First-principles data

## CuBiH4 in Cmmm, at 2 GPa
PBE+D3(BJ) results
lattice constant a: 6.129 Å
lattice constant b: 6.760 Å
lattice constant c: 3.063 Å
density: 7.238 g/cm³
mean distance to the nearest neighbour: 1.759 Å
shortest distance from H to its first shell of neighbours: 1.611 Å

## AlGaNSb in R3m
rev-vdW-DF2 results
lattice constant a: 3.165 Å
lattice constant c: 25.46 Å
density: 5.243 g/cm³
mean distance to the nearest neighbour: 2.119 Å

## Cd2Cr9Pr in R-3m
PBE results
lattice constant a: 5.080 Å
lattice constant c: 23.97 Å

## TaLi2SbO6 in R3, biaxial ε_∥ = +2.4%, (11-20) plane
PBEsol results
lattice constant a: 5.217 Å
lattice constant c: 14.02 Å
density: 6.342 g/cm³
mean distance to the nearest neighbour: 1.978 Å
shortest distance from O to its first shell of neighbours: 1.957 Å
longest distance from O to its first shell of neighbours: 2.085 Å

## CdI2-type FeBr2 in P-3m1, [11-20] axis strained uniaxially by -2%
rev-vdW-DF2 results
lattice constant a: 3.670 Å
lattice constant c: 6.247 Å
density: 4.979 g/cm³
mean distance to the nearest neighbour: 2.589 Å
shortest distance from Fe to its first shell of neighbours: 2.589 Å
longest distance from Fe to its first shell of neighbours: 2.610 Å
lab value: unstrained FeBr2 (CdI2 type, P-3m1): a = 3.772 Å, density = 4.64 g/cm³

## PtNi3SiGe3 in Pm
PBEsol results
lattice constant a: 5.341 Å
lattice constant b: 3.489 Å
lattice constant c: 5.844 Å
density: 9.410 g/cm³
mean distance to the nearest neighbour: 2.346 Å
β of the conventional cell: 90.46 °

## CuCo3Zr8 in C222
PBE results
lattice constant a: 5.369 Å
lattice constant b: 9.185 Å
lattice constant c: 9.012 Å

## NbMoN2 in P-6m2, at 7.5 GPa
r2SCAN results
lattice constant a: 2.892 Å
lattice constant c: 11.25 Å
density: 8.838 g/cm³
mean distance to the nearest neighbour: 2.177 Å
shortest distance from Mo to its first shell of neighbours: 2.159 Å
longest distance from Mo to its first shell of neighbours: 2.164 Å

## PdZnO2 in Pmna, biaxial ε_∥ = -1%, (010) plane
PBE results
lattice constant a: 5.321 Å
lattice constant b: 4.360 Å
lattice constant c: 4.318 Å
density: 6.758 g/cm³
mean distance to the nearest neighbour: 2.028 Å
shortest distance from Zn to its first shell of neighbours: 2.034 Å

## LiAlBiNbO6 in Pm
PBEsol results
lattice constant a: 3.970 Å
lattice constant b: 3.855 Å
lattice constant c: 7.686 Å
density: 6.096 g/cm³
mean distance to the nearest neighbour: 1.928 Å
β of the conventional cell: 90.91 °

## ZrSnGe2O8 in Pmm2
PBE+D3(BJ) results
lattice constant a: 3.217 Å
lattice constant b: 3.673 Å
lattice constant c: 11.18 Å
density: 6.072 g/cm³
mean distance to the nearest neighbour: 1.941 Å

## CsCl-type CuY, at a pressure of 3 GPa
PBEsol results
lattice constant a: 3.384 Å
density: 6.532 g/cm³
mean distance to the nearest neighbour: 2.931 Å
shortest distance from Cu to its first shell of neighbours: 2.931 Å
longest distance from Cu to its first shell of neighbours: 2.931 Å
change in volume: -3.507 %
lab value: CuY (CsCl type, Pm-3m) at ambient pressure: a = 3.477 Å

## MoV2TaO6 in R3
PBE results
lattice constant a: 4.887 Å
lattice constant c: 15.34 Å
density: 7.453 g/cm³
mean distance to the nearest neighbour: 2.002 Å

## NiPdCoMn in Pmm2, biaxial ε_∥ = +0.75%, (100) plane
PBEsol results
lattice constant a: 2.622 Å
lattice constant b: 3.586 Å
lattice constant c: 5.242 Å
density: 9.399 g/cm³
mean distance to the nearest neighbour: 2.473 Å
shortest distance from Ni to its first shell of neighbours: 2.499 Å

## TaSbO5 in I4mm, at 5 GPa
PBE results
lattice constant a: 5.312 Å
lattice constant c: 9.019 Å
density: 4.995 g/cm³
mean distance to the nearest neighbour: 1.893 Å
shortest distance from Ta to its first shell of neighbours: 1.840 Å
longest distance from Ta to its first shell of neighbours: 1.919 Å

## AlGaB2N4 in P3m1, biaxial ε_∥ = -3%, (0001) plane
PBEsol results
lattice constant a: 2.770 Å
lattice constant c: 19.11 Å
density: 4.560 g/cm³
mean distance to the nearest neighbour: 1.661 Å
shortest distance from Al to its first shell of neighbours: 1.778 Å
longest distance from Al to its first shell of neighbours: 1.890 Å

## TiSSe, sheet
PBEsol results
lattice constant a: 3.402 Å
lattice constant b: 5.917 Å
mean distance to the nearest neighbour: 2.433 Å
height between the outermost atoms: 3.152 Å
shortest distance from Ti to its first shell of neighbours: 2.382 Å
longest distance from Ti to its first shell of neighbours: 2.551 Å

## Sc5In3N8 in Pmm2
PBE results
lattice constant a: 3.259 Å
lattice constant b: 9.195 Å
lattice constant c: 6.464 Å
density: 5.840 g/cm³
mean distance to the nearest neighbour: 2.256 Å
shortest distance from N to its first shell of neighbours: 2.215 Å

## Cs2HgGeCl6 in Amm2
PBEsol results
lattice constant a: 10.46 Å
lattice constant b: 7.475 Å
lattice constant c: 7.504 Å
density: 4.254 g/cm³
mean distance to the nearest neighbour: 2.765 Å
shortest distance from Cl to its first shell of neighbours: 2.393 Å

## HfSiO4 in P-421m, at 5 GPa
r2SCAN results
lattice constant a: 4.452 Å
lattice constant c: 5.935 Å
density: 7.640 g/cm³
mean distance to the nearest neighbour: 1.822 Å
shortest distance from O to its first shell of neighbours: 1.771 Å
longest distance from O to its first shell of neighbours: 2.037 Å
lab value: HfSiO4 (tetragonal, I41/amd) at ambient pressure: density = 7 g/cm³ (298 K)

## InSc3N4 in C2/m
PBE results
lattice constant a: 14.06 Å
lattice constant b: 3.235 Å
lattice constant c: 10.65 Å
density: 5.347 g/cm³
mean distance to the nearest neighbour: 2.243 Å
β of the conventional cell: 128.4 °

## EuMoB3 in P21/m
PBE+U results
lattice constant a: 5.596 Å
lattice constant b: 3.130 Å
lattice constant c: 7.090 Å
β of the conventional cell: 104.7 °

## AlGaZnO4 in Imma, biaxial ε_∥ = +1.5%, (100) plane
r2SCAN results
lattice constant a: 5.708 Å
lattice constant b: 5.933 Å
lattice constant c: 8.356 Å
density: 5.307 g/cm³
mean distance to the nearest neighbour: 1.946 Å
shortest distance from O to its first shell of neighbours: 1.929 Å

## Co2VTiSi2 in P21/m, biaxial ε_∥ = -2%, (001) plane
LDA results
lattice constant a: 5.804 Å
lattice constant b: 3.511 Å
lattice constant c: 6.838 Å
density: 6.503 g/cm³
mean distance to the nearest neighbour: 2.304 Å
shortest distance from Co to its first shell of neighbours: 2.213 Å

## Pb3Ti2SnO9 in Pm, -0.8% uniaxial strain along [010]
PBE results
lattice constant a: 6.273 Å
lattice constant b: 3.832 Å
lattice constant c: 9.175 Å
density: 7.420 g/cm³
mean distance to the nearest neighbour: 2.025 Å
shortest distance from Pb to its first shell of neighbours: 2.458 Å

## Cd3B2Ge3C2 in P-6m2, at a pressure of 6 GPa
r2SCAN results
lattice constant a: 3.553 Å
lattice constant c: 13.52 Å
density: 6.752 g/cm³
mean distance to the nearest neighbour: 2.161 Å
shortest distance from B to its first shell of neighbours: 2.149 Å
longest distance from B to its first shell of neighbours: 2.149 Å

## TiSnBa2O6 in Pmm2
PBE results
lattice constant a: 4.098 Å
lattice constant b: 8.140 Å
lattice constant c: 4.179 Å
density: 6.399 g/cm³
mean distance to the nearest neighbour: 2.147 Å

## GeC in Cm
PBEsol results
lattice constant a: 10.12 Å
lattice constant b: 2.936 Å
lattice constant c: 6.897 Å
density: 5.716 g/cm³
mean distance to the nearest neighbour: 1.851 Å
β of the conventional cell: 106.3 °

## Pt
PBE results
lattice constant a: 3.968 Å
density: 20.74 g/cm³
mean distance to the nearest neighbour: 2.806 Å
shortest distance from Pt to another atom: 2.806 Å
lab value: a = 3.92 Å (fcc), density = 21.45 g/cm³ (native platinum)

## Ge2SSe, sheet
PBEsol results
lattice constant a: 3.848 Å
lattice constant b: 4.038 Å
mean distance to the nearest neighbour: 2.443 Å
height between the outermost atoms: 2.493 Å
shortest distance from Se to its first shell of neighbours: 2.516 Å
longest distance from Se to its first shell of neighbours: 2.640 Å

## CdI2-type MgI2 in P-3m1, biaxial ε_∥ = +2.4%, (0001) plane
PBE+D3(BJ) results
lattice constant a: 4.220 Å
lattice constant c: 6.732 Å
density: 4.449 g/cm³
mean distance to the nearest neighbour: 2.938 Å
shortest distance from I to its first shell of neighbours: 2.938 Å
longest distance from I to its first shell of neighbours: 2.938 Å
lab value: unstrained MgI2 (CdI2 type, P-3m1): a = 4.14 Å; unstrained MgI2 (P-3m1): density = 4.43 g/cm³ (observed density)

## HfWO5 in Pm, +1.5% biaxial strain in the (100) plane
PBEsol results
lattice constant a: 3.857 Å
lattice constant b: 3.852 Å
lattice constant c: 6.656 Å
density: 7.553 g/cm³
mean distance to the nearest neighbour: 1.904 Å
shortest distance from W to its first shell of neighbours: 1.792 Å